Calculated properties

rock-salt lithium chloride [Fm$\bar{3}$m], +2% equibiaxial strain in (001), other strain components zero by DFT-PBEsol → static ε$_{r}$ 14.5 [expt.: unstrained LiCl (Fm-3m): static permittivity = 11.1]
Al$_{2}$GaInS$_{5}$O [P1], +3% equibiaxial strain in (001), other strain components zero by DFT-PBE → calculated E$_{g}$^dir 1.079 eV
PdPtSn$_{8}$ intermetallic [C222] by PW91 → electronic DOS in a window of about ±0.2 eV centered on the Fermi energy 0.382 states/eV per atom
rock-salt hafnium carbide [Fm$\bar{3}$m] by vdW-DF-cx → average volume per atom 12.3 Å³/atom
InP (indium phosphide), ε = +2% along [111], all other strain components zero by GW (G₀W₀@PBE) → calculated E$_{g}$^dir 1.102 eV [expt.: unstrained InP (zincblende, F-43m): band gap = 1.42 eV (direct)]
hafnium titanium tin oxide HfTiSn$_{2}$O$_{8}$ [P3m1], ε = +1.5% along [0001], all other strain components zero by MACE-MPA-0 (machine-learned potential) → total energy per atom referenced to zero strain 2.080 meV/atom, σ$_{uniaxial}$ (tensile > 0) 1.532 GPa
Li4PCl [R-3m], -3% biaxial strain in the (0001) plane by DFT-PBEsol → calculated E$_{g}$^dir 0.600 eV
InSbSe2Te [R3m] by PBEsol+D3 → average volume per atom 26.5 Å³/atom
iridium germanide IrGe [Pnma], +0.5% isotropic strain within the (001) plane by PET-OMat-S (machine-learned potential) → average volume per atom 16.1 Å³/atom [expt.: unstrained IrGe (Pnma): volume = 15.37 Å³/atom (diffraction)]
Pt$_{4}$Ni$_{4}$Ge$_{3}$Ti$_{5}$ [Pm] by DFT-PBEsol → average distance from the Ti site to its first coordination shell 2.654 Å
Ta$_{2}$AsP [Imm2] by DFT-PBEsol → unit-cell parameter a 3.351 Å, lattice parameter b 3.390 Å, c lattice constant 11.45 Å, ρ 11.94 g/cc, mean NN distance 2.537 Å, shortest Ta–neighbor distance in the first coordination shell 2.508 Å
zinc-blende gallium bismuthide [F$\bar{4}$3m] by SCAN → electronic DOS in a window of about ±0.2 eV centered on the Fermi energy 0.106 states/eV per atom